[BLYP] TiAgF6 (P-1), +1% biaxial strain in the (001) plane: highest spin magnetic moment among all atomic sites = 0.603 μ_B
[HISS] nickel germanate (Fd-3m, no. 227): highest spin magnetic moment among all atomic sites = 1.764 μ_B [measured: ordered moment = 2.2 μB (spinel, for Ni, neutron diffraction)]
[r2SCAN] CoNbSi (F-43m, no. 216), with the lattice vectors of VCoSi: highest spin magnetic moment among all atomic sites = 0.000 μ_B
[r2SCAN+rVV10] manganese orthovanadate (P-1, no. 2), with the lattice vectors of Zn3V2O8: highest spin magnetic moment among all atomic sites = 4.135 μ_B [measured: unstrained Mn3V2O8 (Cmce): ordered moment = 3.9 μB (for Mn, 3.04 K, neutron powder diffraction)]
[PBEsol0] MoCrLa2O8 (C2, no. 5), under uniaxial strain of +3% in the [001] direction: highest spin magnetic moment among all atomic sites = 1.855 μ_B
[HSE06] MoCoN2 (P63/mmc, no. 194): highest spin magnetic moment among all atomic sites = 2.621 μ_B
[LDA] Cd3MnSe4 (P-42m, no. 111): highest spin magnetic moment among all atomic sites = 4.561 μ_B
[PBEsol+SOC] kesterite copper nickel tin sulfide: highest spin magnetic moment among all atomic sites = 0.683 μ_B, maximum on-site orbital magnetic moment (absolute value) = 0.100 μ_B